DFT results

formula, space group, system, observed, method, remark, result
Sc4Sb3Se, "Pm-3m, #221", -, -, DFT (PBEsol), without LO-TO splitting, highest Γ-point phonon frequency 245 cm-1
GaAl2PAs2, "I-4m2, #119", "(001) biaxial strain, ε = +2.4%", -, PBEsol on HSE06 bands + spin-orbit coupling, -, "electron mobility averaged over all directions at 300 K 456.7 cm2/V·s; μn (∥ strain plane, avg., 300 K) 584.8 cm2/V·s; electron mobility μ⊥ (perpendicular to the strained plane, T = 300 K) 200.5 cm2/V·s; Tr(μh)/3 at T = 300 K 363.7 cm2/V·s; μh (strain-plane average, 300 K) 296.1 cm2/V·s; hole mobility μ⊥ at 300 K (perpendicular to the strain plane) 499.0 cm2/V·s"
Li2AlRhO4, P2/m, -, -, r2SCAN meta-GGA, doubtful, hole conductivity effective mass (directional harmonic mean) 4.739 m₀
In4NSbPAs, "Cm, #8", uniaxial [010] strain of -0.75%, -, PET-OMat-S+D3(BJ) (machine-learned potential), -, wavenumber of the lowest-lying optical phonon at the Brillouin zone centre (negative if imaginary) 35.02 cm-1
Cd4SiGeO8, "F-43m, #216", -, -, r2SCAN meta-GGA, -, volume per atom 12.1 Å³ per atom
Li2InGaSe4, I-4, -, -, r2SCAN meta-GGA, -, formation energy per atom -1.05 eV/atom
Sr2CoZnO2Se2, "P3m1, #156", uniaxial [11-20] strain of -1.5%, -, v2-sregTM, not the ground state, total magnetic moment per atom 0.37 μB/atom
AlVO4 (aluminium orthovanadate), "F-43m, #216", under 4.5 GPa pressure, -, HSE06 hybrid DFT, -, volume per atom 20.0 Å³ per atom
Nb4Rh4Bi3Sb, "P-43m, #215", -, -, SOGGA, -, total magnetic moment per atom 0.00 μB/atom
Cs2KNaOI2, "Immm, #71", "(001) biaxial strain, ε = -2.4%", -, DFT (PBEsol), -, volume per atom 35.2 Å³ per atom
Cd2OTe, "P3m1, #156", under 1 GPa pressure, -, BLYP, -, volume per atom 26.4 Å³ per atom
anatase-type TaNO, -, -, "TaNO (P21/c): band gap = 2.4 eV (powder, diffuse reflectance)", PBE0-1/3, -, theoretical VBM–CBM gap 3.94 eV
Mn3Co, Pm-3m, -, -, DFT-LDA, doubtful, volume per atom 9.9 Å³ per atom
BaSr2Tl3S3Cl3, "Cm, #8", -, -, r2SCAN+rVV10, -, average distance between Sr and its 6 nearest neighbours 2.935 Å; average distance between Ba and its 6 nearest neighbours 3.099 Å
ordered Hf0.75Zr0.25S2, "P2/m, #10", -, -, r2SCAN meta-GGA, -, volume per atom 22.2 Å³ per atom
Zr3SiSe, Cmcm, +1.6% biaxial strain in the (001) plane, -, MACE-MPA-0 (machine-learned potential), -, volume per atom 20.8 Å³ per atom
Sc3InO, Pm-3m, -, -, BEEF-vdW, -, wavenumber of the lowest-lying optical phonon at the Brillouin zone centre (negative if imaginary) 149.0 cm-1
La2O2Te, I4/mmm, -, -, r2SCAN meta-GGA, -, "wavenumber of the lowest-lying optical phonon at the Brillouin zone centre (negative if imaginary) 72.57 cm-1; average lattice thermal conductivity at 300 K 8.647 W/(m K); lattice thermal conductivity perpendicular to the c axis at 300 K 10.69 W/(m K); c-axis κ_lat at 300 K 4.552 W/(m K); isotopically pure lattice thermal conductivity κ_pure at 300 K, averaged over x, y and z 8.886 W/(m K)"
Cd6SSe2Te3, "P3m1, #156", -, -, GLLB-SC, -, hole conductivity effective mass (directional harmonic mean) 0.269 m₀
HfTiZrPd, P4mm, -, -, DFT (PBEsol), -, N(E) within ~0.2 eV of EF 0.891 states/eV per atom; mean carrier speed at the Fermi energy 3.100 10⁵ m/s; modulus of rigidity (Hill average) 50.67 GPa; polycrystalline Young's modulus (Hill) 134.5 GPa; elastic modulus C11 202.3 GPa; elastic modulus C12 85.42 GPa
Ni3In, P63/mmc, -, -, r2SCAN-L, -, total magnetic moment per atom 0.17 μB/atom
Ti3SnC, Pm-3m, -, -, DFT-LDA, -, N(E) within ~0.2 eV of EF 1.177 states/eV per atom
Mg2Nb2O7, "C2/m, #12", -, -, DFT (PBEsol), -, wavenumber of the lowest-lying optical phonon at the Brillouin zone centre (negative if imaginary) 31.91 cm-1; average high-frequency dielectric constant 3.750; zero-frequency electronic refractive index (directional average) 1.937
CaPt5Bi6, "R32, #155", -, -, PET-OMat-S (machine-learned potential), -, formation energy per atom -0.14 eV/atom
BAl4As4Sb, "I-4m2, #119", applied [100]–[001] shear of +1.5%, -, r2SCAN meta-GGA, -, total energy per atom referenced to zero strain 0.852 meV/atom; tangential stress 0.821 GPa
Mg2V2Zr, "I4/mmm, #139", -, -, r2SCAN meta-GGA, not the ground state; doubtful; without LO-TO splitting, highest Γ-point phonon frequency 259 cm-1
HfTeH2, "R3m, #160", -, -, HSE12s, -, theoretical lowest direct bandgap 1.328 eV; hole conductivity effective mass (directional harmonic mean) 0.254 m₀
TeSe2, "C2/m, #12", -, -, optPBE-vdW, -, volume per atom 29.2 Å³ per atom
Ti4RhAu7, "C2/m, #12", -, -, PET-OMat-S (machine-learned potential), -, transverse elastic wave velocity in the polycrystal 1.631 km/s; Debye temperature derived from elastic moduli 213.4 K
AlB2-type TaB2, P6/mmm, +1.2% biaxial strain in the (10-10) plane, "unstrained TaB2 (P6/mmm): band gap = 0 eV (metallic, no gap)", HSE06 hybrid DFT, -, theoretical VBM–CBM gap 0.00 eV
Sc2Ti4O11, "C2/m, #12", -, -, DFT (PBEsol), -, volume per atom 11.7 Å³ per atom
BaV2O6 (barium metavanadate), "Pbam, #55", -, -, N12, -, volume per atom 13.0 Å³ per atom